DFT results

According to HSE06, Li6TaNbO8 [Pm] has an electron effective mass of 0.87 m_e.

At the r2SCAN level, a C atom occupying a N lattice site (next to 3 Mo and 3 W) in CrMo₂WN₄ [P6̄m2] (1 of 16 replaced) shows a lattice parameter along the a axis of 2.814 Å, a lattice constant c of 11.17 Å, an average of the 6 shortest interatomic distances from the doping site of 2.158 Å and a per-atom volume change ΔV/V_0 of 0.212 %.

According to rev-vdW-DF2, a (010)-oriented orthorhombic SnTi₃ surface (15.6-Å-thick slab) has a WF of 4.0 eV.

At the N12 level, Ni substituting for Fe in Fe2TiO5 [C2/c] (1 in 8) shows a total magnetization of the cell of 2.001 μ_B and a maximum atom-resolved spin moment of 3.510 μ_B.

According to MACE-MPA-0 (machine-learned potential), a neutral N vacancy defect (site 2 of 2) in CrCa₃N₃ [Cmcm] (28-atom cell, chemical potentials of the pure elements) has a formation energy E_f of 3.0 eV.

According to r2SCAN+D3(BJ)-ATM, neutral Na on the Bi site in BiAcNa₂Se₄ [P2/m] (cell size N_atoms = 32) has a maximum atom-resolved spin moment of 0.000 μ_B.

According to PET-OMat-S (machine-learned potential), neutral Sn on the Te site in SnIn₂Te [I4̄2d] (32-atom cell, chemical potentials of the pure elements) has a formation energy E_f of 1.4 eV.

According to N12-SX, a neutral Sb vacancy (site 5 of 7) in In2Al6AsSb7 [P3m1] (48-atom cell) (remark: doubtful) has a total magnetization of the cell of 1 μ_B and a maximum atom-resolved spin moment of 0.073 μ_B.

According to HSE06, a (001)-oriented Ga₂Co₄Ca₃ surface [C2/m] (7.7-Å-thick slab) (remark: doubtful: it includes the strain energy of another functional's geometry) has a γ_surf of 0.8 J/m2.

According to HSE06, a (010) film of Ca3YZr2N6 (about 10 Å thick ({11-20} on the underlying hexagonal axes), with Sr for the outermost Ca) has a computed electronic band gap of 0.0 eV.

According to PET-OMat-S (machine-learned potential), Mn2Fe4CoNi4Pd [Pmm2] has a shear sound speed (polycrystalline) of 2.959 km/s and an elastic-constant Debye temperature T_D of 430.8 K.

At the PET-MAD-S 1.6 (machine-learned potential) level, Y substituting for La (11-fold site) in La2CoGe2 [C2/m] (1 in 12) shows a substitution energy of 0.0 eV.

At the HSE06 level, neutral In on the Hf site in InMn₄Hf [F4̄3m] (24-atom cell, chemical potentials of the pure elements) (remark: doubtful: it includes the strain energy of another functional's geometry) shows a formation energy E_f of 1.1 eV.

At the WC level, a (010)-oriented monoclinic Bi₂Rh surface (6.8-Å-thick slab) shows an ionization energy of 4.1 eV.

At the PET-MAD-S 1.6 (machine-learned potential) level, Ba2AlGa3Se8 [Pm] shows a formation energy per atom of -1.4 eV/atom.

According to PET-OMAD-S (machine-learned potential), a Ti atom occupying a Hf lattice site in IrHfCa [P4/nmm] (1 of 8 replaced) has a substitution energy of 0.3 eV.

At the r2SCAN level, neutral Ga on the Al site (site 2 of 3) in Al₃Ga₃N₂P₄ [Pm] (cell size N_atoms = 24) shows a largest displacement of a host atom of 0.070 Å.

According to LDA, CdMg₂CaTe₄ [I4/mmm] has a Hill-averaged shear modulus G_H of 30.17 GPa, a Young's modulus (Voigt–Reuss–Hill average) of 76.41 GPa, a stiffness matrix element C11 of 110.8 GPa, a stiffness matrix element C12 of 24.06 GPa, a stiffness matrix element C13 of 27.33 GPa and a stiffness matrix element C33 of 112.0 GPa.

According to PBEsol, a neutral O vacancy in Ti3PtO [I4/mcm] (40-atom cell) has a density of states within about 0.4 eV of the Fermi energy of 0.999 states/eV per atom.

According to Stillinger-Weber (force field), a (010)-oriented Zn₂HgS₃ surface [Fdd2] (11.7-Å-thick slab) has a γ_surf of 0.9 J/m2.

According to r2SCAN, Fe substituting for Ni (site 1 of 3) in CoNi7 [P-6m2] (1 in 21) has a density of states within about 0.4 eV of the Fermi energy of 1.192 states/eV per atom, a spin polarisation in the vicinity of the Fermi level of -77.02 %, a total magnetization of the cell of 23.44 μ_B and a maximum atom-resolved spin moment of 3.156 μ_B.

At the PBEsol level, neutral Pt on the Ta site in Pt₂Co₄MoTa [Amm2] (cell size N_atoms = 32) shows a density of states within about 0.4 eV of the Fermi energy of 0.966 states/eV per atom, a spin polarisation in the vicinity of the Fermi level of -15.83 %, a total magnetization of the cell of 10.11 μ_B and a maximum atom-resolved spin moment of 1.029 μ_B.

According to HSE06, Ge substituting for Al (site 2 of 3) in In4Al3P3As4 [Cm] (1 in 9) has a computed highest occupied to lowest unoccupied eigenvalue gap of 0.000 eV.

At the r2SCAN level, a (100)-oriented AlAg surface [P4/mmm] (7.1-Å-thick slab) shows a computed electronic band gap of 0.0 eV.

At the r2SCAN+rVV10 level, a neutral Li vacancy defect in Mn₂GaLiO₆ [R3] (40-atom cell, chemical potentials of the pure elements) (remark: doubtful: it includes the strain energy of another functional's geometry) shows a formation energy E_f of 5.4 eV.

At the CHGNet 0.3.0 (machine-learned potential) level, Zn8BS9 [Cm] (middle pair) shows a pair interaction energy E_int (negative values indicate attraction) of -0.056 eV.

At the r2SCAN+D3(BJ)-ATM level, AlYO₃ [Pmc2₁] shows a cell volume per atom of 11 Å^3/atom. Experiment gives AlYO3 (P63/mmc) a volume of 12.34 Å³/atom (diffraction).

According to DD-r2SCANH, AgLaOSe [P4/nmm] has a computed widest band gap in the vicinity of the Fermi level of 2.561 eV and a computed highest occupied to lowest unoccupied eigenvalue gap of 2.561 eV.

At the PET-OMat-S (machine-learned potential) level, TaPd3 [Pmmn] shows a bulk modulus of 209 GPa.

At the r2SCAN level, an As atom occupying a B lattice site in BN [F4̄3m] (1 of 27 replaced) shows a substitution energy of 13.7 eV.

According to r2SCAN+D3(BJ), a neutral Mo vacancy (site 1 of 2) in VMo2TaS8 [Pmm2] (24-atom cell) has a mean outward relaxation of the nearest neighbours around the defect of -0.080 Å and a largest displacement of a host atom of 0.520 Å.

At the SCAN+rVV10 level, a (010)-oriented SnAg₂RaS₄ surface [I222] (10.8-Å-thick slab) shows an ionization energy of 5.7 eV.